Calculated properties

At the PET-OMAD-S (machine-learned potential) level, Ca2GaPt2Sn3 [Cm] (at 1.5 GPa) shows an average volume per atom of 20.9 Å³/atom.
According to PET-OMat-S (machine-learned potential), Ga6MnNi5 [Immm] (+2% biaxial strain in the (001) plane) (remark: not the ground state) has an average volume per atom of 12.7 Å³/atom.
According to r2SCAN meta-GGA, Pb2SnO4 [I4/mmm] (at 3 GPa) has an average volume per atom of 14.9 Å³/atom.
According to rVV10, C12H16CdN2S8 [C2/m] (-0.8% biaxial strain in the (010) plane) has an average volume per atom of 13.6 Å³/atom.
According to r2SCAN+D3(BJ), C4H8N2O2Se [P-1] (+0.5% biaxial strain in the (010) plane) has an average volume per atom of 9.6 Å³/atom.
According to rVV10, C14H12F12I2N2 [P-1] (at 2 GPa) has an average volume per atom of 10.4 Å³/atom. Experimentally, C14H12F12I2N2 (P-1) at ambient pressure has a volume of 12.08 Å³/atom (90 K, diffraction).
According to rVV10, C18H12Br4 [P-1] (+1.2% biaxial strain in the (001) plane) has an average volume per atom of 12.7 Å³/atom.
According to r2SCAN meta-GGA, CrKO6Os [P312] has an average volume per atom of 14.7 Å³/atom.